First-principles data

At the PET-OMAD-S (machine-learned potential) level, the Cu-In compound Cu₃In [Pm3̄m] shows an atomic volume of 14 Å³/atom. At the PBEsol+D3 level, Ba3La4O9 [R3] shows an atomic volume of 19 Å³/atom. At the MACE-MPA-0 (machine-learned potential) level, ordered Mg₀.₂₅Cd₀.₂₅Zn₀.₅O [I4̄m2] shows an atomic volume of 11 Å³/atom. According to SCAN+rVV10, BiSbSe₃ [P2/m] has an atomic volume of 28 Å³/atom. At the vdW-DF-C09 level, ordered Mg₀.₄Zn₀.₆Se₀.₈Te₀.₂ [Imm2] shows an atomic volume of 26 Å³/atom. At the r2SCAN meta-GGA level, B₃N₂As [I4̄m2] (external pressure of 5 GPa) shows an atomic volume of 8 Å³/atom. According to r2SCAN meta-GGA, Rb₃Bi₃Te₂SSe₃ [Cm] has an atomic volume of 34 Å³/atom. At the DFT (PBEsol) level, the Ta-W-Ru compound TaW₂Ru₂ [I4/mmm] shows an atomic volume of 15 Å³/atom. According to HSE06 hybrid DFT, PbO₂ (lead oxide) [I4/m] ([110] axis strained uniaxially by -1.5%) has an atomic volume of 17 Å³/atom. In experiments on unstrained PbO2 (P42/mnm), the volume is 13.88 Å³/atom (diffraction). According to DFT (PBEsol), Ba₃Sc₂ZrO₉ (barium scandium zirconium oxide) [P3̄m1] (+1.5% isotropic strain within the (112̄0) plane) has an atomic volume of 15 Å³/atom. At the DFT (PBEsol) level, the Sc-Li-Mg compound Sc₈Li₃Mg [Cm] shows an atomic volume of 22 Å³/atom. At the r2SCAN+D3(BJ) level, Ba₂LaNbO₆ (barium lanthanum niobium oxide) [C2/m] ([010] axis strained uniaxially by -1%) shows an atomic volume of 16 Å³/atom. When unstrained Ba2LaNbO6 (C2/m) is measured, the volume is 15.61 Å³/atom (300 K, diffraction).